According to PBE+D3(BJ), VInP₂Br₂ in P6̄m2 ([11̄00] axis strained uniaxially by -2%) has a calculated bandgap of 0.00 eV.

According to GGA-PBEsol, TiZrMg$_2$O$_6$ in R3 has a calculated direct gap E$_g$,dir of 3.290 eV.

At the GGA-PBE level, wurtzite aluminum arsenide shows a frequency of the lowest Γ-point optical mode (negative values denote imaginary frequencies) of 70.56 cm^-1.

According to r²SCAN, Sc$_2$LaS$_4$Cl in P4/mmm has a bulk modulus of 59 GPa.

According to PET-OMat-S (machine-learned potential), TiScN$_2$ in P4/mmm has a volume of 10.5 Å³ per atom.

At the PW91 level, a 2D form of GeBiInTe$_4$ (uniaxial strain ε$_{xx}$ = +1.2%, x ∥ shortest lattice vector) (remark: doubtful) shows a work function φ of 5.00 eV.

According to SevenNet-0 (machine-learned potential), PdCo$_4$Fe$_5$ in P4/mmm (remark: doubtful: it relaxed to a cell whose proportions differ from the given one's by over 8%) has a frequency of the lowest Γ-point optical mode (negative values denote imaginary frequencies) of 50.54 cm^-1.

According to r²SCAN, a 2D form of ReSeTe has a density of electronic states g(E) within roughly 0.2 eV on either side of the Fermi level of 0.287 states/eV per atom.

According to CHGNet 0.3.0 (machine-learned potential), NiCo$_5$Fe$_6$ in Cmmm (-1% isotropic strain within the (001) plane) (remark: doubtful: it relaxed to a cell whose proportions differ from the given one's by over 8%) has a volume of 11.4 Å³ per atom.

According to mBJ, gallium sesquisulfide (Ga$_2$S$_3$) in R-3c (+2.4% isotropic strain within the (0001) plane) has a calculated direct gap E$_g$,dir of 1.519 eV. Experimentally, unstrained Ga2S3 (Cc) has a band gap of 3.2 eV.

According to LDA, GeZr2TiO8 in Pmm2 has a volume of 10.2 Å³ per atom.

At the r²SCAN level, YHF in F-43m shows a frequency of the lowest Γ-point optical mode (negative values denote imaginary frequencies) of 300.1 cm^-1.

At the GGA-PBEsol level, a sheet of SnPt2S2Te3Se (+1.2% uniaxial strain along a shortest lattice vector) shows a calculated direct gap E$_g$,dir of 1.290 eV.

According to GGA-PBE, Ca2Sb in I4/mmm (on the lattice of Ca2Bi) has a bulk modulus of 28 GPa.

According to GGA-PBEsol, ordered TiSi$_{0.5}$Ge$_{0.5}$ in C2/m (shear strain of +1.8% between the [001] and [010] directions) has a calculated bandgap of 0.00 eV.

At the GGA-PBEsol level, a 2D form of SnTiS$_4$ (lattice fixed to that of ZrSnS$_4$) shows a VBM depth below vacuum of 6.59 eV.

At the HSE06@PBE level, ordered GaSe$_{0.75}$S$_{0.25}$ in P3m1 shows a calculated bandgap of 1.87 eV.

According to MACE-MPA-0+D3(BJ) (machine-learned potential), stishovite (silicon dioxide) has an E − E(P3121) of 102.9 meV atom⁻¹.

According to GGA-PBE, ordered In$_{0.5}$Sc$_{0.5}$N in P-4m2 has a calculated bandgap of 1.37 eV.

At the GGA-PBEsol level, Al$_2$InYN$_4$ in R3m (lattice fixed to that of YInGa$_2$N$_4$) shows a calculated bandgap of 1.29 eV.

According to GGA-PBE, In$_3$P$_2$As in P3m1 (remark: doubtful: the gap is so narrow that the bands may be crossed or inverted) has a calculated direct gap E$_g$,dir of 0.037 eV.

According to PW91, ordered Sn$_{0.75}$Ge$_{0.25}$O$_2$ in Pmm2 (remark: doubtful: it includes the strain energy of another functional's geometry) has a ΔE$_f$ of -1.42 eV atom⁻¹.

At the GGA-PBEsol level, Cs2AgInCl6 double perovskite in Fm-3m (remark: without LO-TO splitting) shows an ω$_{max}$(Γ) of 276 cm^-1. Measurements on it find a highest zone-centre phonon of 298 cm⁻¹ (powder, Raman spectroscopy).

At the SCAN level, VWHfC$_3$ in P-3m1 (under 15 GPa pressure) shows a density of electronic states g(E) within roughly 0.4 eV on either side of the Fermi level of 0.380 states/eV per atom.

At the PET-OMat-S (machine-learned potential) level, CSi$_5$N$_8$ in I-4 (uniaxial [001] strain of -1%) shows a volume of 9.0 Å³ per atom.

At the PET-MAD-S 1.6 (machine-learned potential) level, GeSi7 in Pm (+2.4% uniaxial strain along [001]) shows a volume of 20.8 Å³ per atom.

According to GGA-PBEsol, TiSiC$_2$ in P3m1 (remark: doubtful) has a m$_h$* (harmonic average over directions) of 1.910 m_e.

At the GGA-PBE level, Co$_4$RuSi$_{10}$ in C2/m (uniaxial [010] strain of +1.5%) shows an a of 12.18 Å, a b-axis length of 3.867 Å, a lattice parameter c of 9.172 Å, a mass density of 5.158 g/cm^3, a ⟨d$_{NN}$⟩ of 2.304 Å and a minimum first-shell distance around Co of 2.271 Å.

According to PET-MAD-S 1.6 (machine-learned potential), Hf4TiN5 in I4/mmm has an elastic tensor component C$_{44}$ of 94.15 GPa, an isotropic Poisson ratio (VRH) of 0.260, an aggregate compressional wave velocity V$_P$ of 5.759 km/s, a polycrystalline transverse sound velocity of 3.280 km/s and a Debye temperature from elastic constants of 483.7 K.

At the GGA-PBEsol level, CuMgP in Pnma ((100) in-plane biaxial strain of +2%, no out-of-plane cell relaxation) shows a frequency of the lowest Γ-point optical mode (negative values denote imaginary frequencies) of 58.58 cm^-1.

According to MACE-MPA-0 (machine-learned potential), AuAgBa$_2$As$_2$ in P-6m2 has a ΔE$_f$ of -0.86 eV atom⁻¹.

At the r²SCAN level, MoNbGe$_2$Si$_2$ in Pm (+1.5% isotropic strain within the (001) plane) shows an a of 6.395 Å, a b-axis length of 3.442 Å, a lattice parameter c of 8.661 Å, a mass density of 6.801 g/cm^3, a ⟨d$_{NN}$⟩ of 2.577 Å and a minimum first-shell distance around Mo of 2.548 Å.